Computed values

Q: What does PET-MAD-S 1.6 (machine-learned potential) give for monoclinic HfZr2Zn3Al6 (C2/m, no. 12)?
A: The enthalpy of formation is -0.48 eV atom⁻¹.

Q: What does PBEsol give for Hg3Zn3Se3STe2 (Cm)?
A: The enthalpy of formation is -0.35 eV atom⁻¹.

Task: estimate the r2SCAN result for tetragonal CuAuGa2S4 (I-4, no. 82).
Answer: enthalpy of formation -0.59 eV atom⁻¹

Task: estimate the r²SCAN+SOC result for Ga5P4Bi (R3m).
Answer: enthalpy of formation -0.33 eV atom⁻¹

Task: estimate the AM05 result for BePb2S3 (Immm) (remark: doubtful: it includes the strain energy of another functional's geometry).
Answer: enthalpy of formation -0.33 eV atom⁻¹

Task: estimate the r2SCAN result for orthorhombic V6AlGe (Amm2, no. 38).
Answer: enthalpy of formation -0.26 eV atom⁻¹

Task: estimate the PBEsol result for orthorhombic InSc2Al2N5 (Imm2, no. 44).
Answer: enthalpy of formation -1.20 eV atom⁻¹

Task: estimate the rev-vdW-DF2 result for hexagonal bismuth tellurochloride (P63mc, no. 186).
Answer: enthalpy of formation -0.65 eV atom⁻¹
Experimentally, it has a formation enthalpy of -165.2 kJ/mol, or -0.5709 eV/atom (298 K, from decomposition vapour pressure data).

Task: estimate the SOGGA result for monoclinic Sc2InAlN4 (Pm, no. 6).
Answer: enthalpy of formation -1.19 eV atom⁻¹

Task: estimate the RPA@r²SCAN result for trigonal CaNi2LiZn2 (P-3m1, no. 164).
Answer: enthalpy of formation -0.12 eV atom⁻¹

Q: What does HSE06 give for rhombohedral Y3InO6 (R3, no. 146)?
A: The enthalpy of formation is -3.15 eV atom⁻¹.

Q: What does LDA give for NaKH2 (R3m)?
A: The enthalpy of formation is -0.22 eV atom⁻¹.

Q: What does r2SCAN give for ZnSc2SeTe3 (P1)?
A: The enthalpy of formation is -1.07 eV atom⁻¹.

Q: What does LDA give for tetragonal In2SiO (I-42d, no. 122) (remark: doubtful: it includes the strain energy of another functional's geometry)?
A: The enthalpy of formation is -0.50 eV atom⁻¹.

Q: What does r2SCAN give for monoclinic Mg2Cd3ZnO6 (C2, no. 5)?
A: The enthalpy of formation is -1.71 eV atom⁻¹.

Q: What does rev-vdW-DF2 give for tetragonal CdAt2 (I-42d, no. 122)?
A: The enthalpy of formation is -0.64 eV atom⁻¹.